First-principles data

crystal  symmetry  functional  volume [Å³/atom]  experiment
AlSnSbTe  R3m, No. 160  r2SCAN+rVV10  33.7  -
InTaCl3  R-3, No. 148  r2SCAN  26.6  -
TbCuTe2  P3m1  r2SCAN+rVV10  27.8  -
Li3Nb4O12  P1, No. 1  r2SCAN  11.3  -
YNbN2  I41/amd, No. 141  r2SCAN  12.3  -
RbGaSnTe4  P4/nbm  r2SCAN+rVV10  39.1  -
Cs2HgBr3Cl  Pnma, No. 62  r2SCAN+rVV10  38.4  -
LiNb2O4  P-3m1  r2SCAN  10.9  -
RaGe2Te3Se2  Fd-3m, No. 227  r2SCAN+rVV10  33.4  -
rock-salt YSb  Fm-3m  r2SCAN+rVV10  29.6  volume 29.28 Å³/atom (diffraction)
W5NiIr4  P4/m, No. 83  r2SCAN  14.5  -
IrV2O6  P21/c, No. 14  r2SCAN  10.1  -
Hf4C2NCl2  P-3m1  r2SCAN+D4  15.1  -
LaInO3 (lanthanum indate)  P63cm, No. 185  HSE06  15.6  LaInO3 (Pnma): volume 13.97 Å³/atom (295 K, diffraction)
Ni2Pd3  P-1, No. 2  r2SCAN  13.5  -
ScHO  R-3m  HSE06  10.0  -
Li9Al10O19  R3  r2SCAN  8.3  -
NaCaDyZn3O6  P212121, No. 19  r2SCAN  11.7  -
NaLi2Ca3Mg3SbAs2Te3  P4/nmm  r2SCAN  26.4  -
Ni3BeSi4  R-3m, No. 166  r2SCAN  11.8  -
Cs2MgGeTe4  I-42m, No. 121  r2SCAN+rVV10  37.6  -
Sr6YAl(BO3)6  R-3, No. 148  r2SCAN  12.1  -
LiBa4Ge2ON5  P-1, No. 2  r2SCAN  18.3  -
WRe6Ir  P-6m2, No. 187  r2SCAN  14.8  -
Sn2TeSe  P21/c, No. 14  r2SCAN+rVV10  29.7  -
Rb4NaLu3Ta2O12  P21  r2SCANh  16.7  -
BeB4  Pnma  r2SCAN  8.3  -
Co2NiGaSn2  Cmmm, No. 65  r2SCAN  16.2  -
Zn2Si2SbAs3  C2, No. 5  r2SCAN  22.9  -
Hf2OS3  Pnma, No. 62  r2SCAN+rVV10  18.7  -
NaAgGaAlO4  P21, No. 4  r2SCAN+rVV10  12.8  -
As2Se5 (arsenic pentaselenide)  Cc, No. 9  r2SCAN+rVV10  29.4  -